How well do first-principles methods describe DyZnPO (R-3m)?

Lattice constant a
- expt.: 3.891 Å
- calculated, DFT (PBEsol): 3.84 Å

Lattice constant c
- expt.: 30.324 Å
- calculated, DFT (PBEsol): 30.2 Å